{"formula": "monoclinic NaLiSb₂", "sg": "P2₁/c, no. 14", "xc": "r²SCAN+rVV10", "atomic volume [Å3/atom]": 27}
{"formula": "hexagonal Mg₆HgZn₃", "sg": "P6₃mc, no. 186", "xc": "r²SCAN", "bulk elastic modulus [GPa]": 53}
{"formula": "triclinic copper titanate (CuTiO₃)", "sg": "P1, no. 1", "xc": "r²SCAN+U", "bulk elastic modulus [GPa]": 198}
{"formula": "CuPdBrCl3", "sg": "Pbam", "xc": "r²SCAN+rVV10", "formation energy per atom [eV atom⁻¹]": -0.6}
{"formula": "orthorhombic Pt₄Zn₃Ga", "sg": "Pmmm, no. 47", "case": "(3 0 1) facet", "xc": "r²SCAN+rVV10", "vacuum work function [eV]": 4.8}
{"formula": "FeWO3N", "sg": "P-1", "case": "double counting: following, bands: pbesol, kelvin: 600, wavelength: 633", "xc": "PBEsol+DMFT at 600 K with no U on the anions, paramagnetic, at long wavelengths", "DMFT refractive index n in the long-wavelength limit": 2.77}
{"formula": "rhombohedral Al₇O₃N₅", "sg": "R3m, no. 160", "case": "(101̄1) facet", "xc": "r²SCAN", "remark": "may be polar", "surface energy γ [J/m2]": 2.4}
{"formula": "rhombohedral Sr₂InO(OH)₃", "sg": "R3m, no. 160", "xc": "HSE06", "theoretical band-gap energy [eV]": 2.1}
{"formula": "triclinic Sn₁₇Ge₂", "sg": "P1, no. 1", "xc": "r²SCAN", "formation energy per atom [eV atom⁻¹]": 0.1}
{"formula": "BaCa2PN", "sg": "P63/mmc", "case": "gap: G0W0, wavelength: 248, period: 100, width: 30, height: 150", "xc": "Meep, on r²SCAN with the gap of G0W0 from r²SCAN", "WGP extinction ratio at 248 nm [dB]": 38.9, "TM transmittance of the wire-grid polarizer at 248 nm [%]": 42}
{"formula": "greenockite (cadmium sulfide)", "experiment": "thermal conductivity = 14 W/(m K) (greenockite, in the basal plane), thermal conductivity = 20 W/(m K) (along c, 300 K)", "xc": "r²SCAN+rVV10", "κ_ph,a (300 K, r2SCAN BTE) [W m-1 K-1]": 10.42, "lattice thermal cond. κ_latt ∥ b (T = 300 K, r2SCAN, Boltzmann eq.) [W m-1 K-1]": 10.42, "κ_ph ∥ c (300 K, BTE, r2SCAN) [W m-1 K-1]": 11.28, "phonon mean free path at 50% cumulative lattice thermal conductivity at room temperature (BTE, r2SCAN) [nm]": 89.6, "directionally averaged lattice thermal conductivity κ_l at room temperature for a monoisotopic composition (Peierls–Boltzmann equation, r2SCAN) [W m-1 K-1]": 11.14, "four-phonon contribution to the total scattering rate of heat-carrying phonons at room temperature (BTE, r2SCAN) [%]": 38.0}
{"formula": "Zr4AsP3", "sg": "P-6m2", "xc": "r²SCAN", "theoretical band-gap energy [eV]": 0.0}
{"formula": "monoclinic Li₂Ag₄Te₃", "sg": "P2/c, no. 13", "xc": "r²SCAN+D4", "formation energy per atom [eV atom⁻¹]": -0.4}
{"formula": "tetragonal AlW₂O₆", "sg": "P4₂/mnm, no. 136", "xc": "r²SCAN", "atomic volume [Å3/atom]": 10}
{"formula": "rhombohedral LaSn₆Ru₃IrTe₆", "sg": "R3, no. 146", "xc": "Boltzmann equation in r²SCAN", "ratio of coherence conductivity κ_c to total lattice thermal conductivity κ_L at room temperature (BTE with the r2SCAN functional) [%]": 9.00, "lattice thermal conductivity anisotropy ratio κ_max/κ_min at room temperature (BTE, r2SCAN)": 1.11, "smallest principal value of the lattice thermal conductivity tensor at room temperature from the Boltzmann transport equation with r²SCAN [W m-1 K-1]": 1.68, "average phonon linewidth-to-frequency ratio at room temperature from the Boltzmann transport equation with r2SCAN [%]": 1.10, "directionally averaged lattice contribution to the thermal conductivity at room temperature (DFT, r2SCAN) [W m-1 K-1]": 1.74}
{"formula": "rhombohedral Mn₃Sn₂S₂", "sg": "R3̄m, no. 166", "case": "(0001) facet", "xc": "r²SCAN", "surface energy γ [J/m2]": 0.5}
{"formula": "monoclinic NaCa₃Nb₄O₁₂", "sg": "Pm, no. 6", "xc": "r²SCAN, from the optical spectrum", "ω_p,intra [eV]": 3.86}
{"formula": "orthorhombic SrZn₂O₃", "sg": "Immm, no. 71", "xc": "PBEsol, with the gap widened to HSE06's", "electronic part of the relative permittivity after widening the bandgap to that of HSE06": 4.0, "static dielectric constant ε_0 with a scissor correction to the HSE06 gap": 27.3}
{"formula": "tetragonal Mg₃CdTe₄", "sg": "P4̄m2, no. 115", "experiment": "Mg3CdTe4 (alloy, F-43m): band gap = 2.8 eV (film)", "xc": "r²SCAN+rVV10", "theoretical band-gap energy [eV]": 2.5}
{"formula": "(C2H6)(CH4)(HCl)2(PBrF2)", "sg": "P1", "case": "(-111) surface", "xc": "r²SCAN+rVV10", "remark": "perhaps lowered by a distortion", "surface energy γ [J/m2]": 0.1}
{"formula": "Ba2Ni2Cu", "sg": "R-3m", "xc": "r²SCAN", "atomic volume [Å3/atom]": 29}
{"formula": "monoclinic Na₂PdV₂O₇", "sg": "C2/c, no. 15", "xc": "r²SCAN+rVV10", "total magnetic moment per atom [Bohr magnetons per atom]": 0.0}
{"formula": "CdI2-type SiS2", "sg": "P-3m1", "case": "carriers: electrons", "xc": "PBEsol, with the gap widened to HSE06's", "electronic part of the relative permittivity after widening the bandgap to that of HSE06": 6.5, "static dielectric constant ε_0 with a scissor correction to the HSE06 gap": 10.4}
{"formula": "Be6SiO8", "sg": "Pmn21", "xc": "r²SCAN", "κ_L along the highest-κ direction at room temperature (r2SCAN, BTE) [W m-1 K-1]": 108.01}